Computed values

Formula, Space group, Case, Method, Total magnetic moment per atom [μ_B/atom], lab value
FeCoPdNi, "Pmmm, No. 47", [010] axis strained uniaxially by +3%, GGA-PBE, 1.41, "unstrained Fe0.25Co0.25Ni0.25Pd0.25 (alloy, Fm-3m): saturation moment per atom = 1.458 μB (50 K, isothermal magnetization curve)"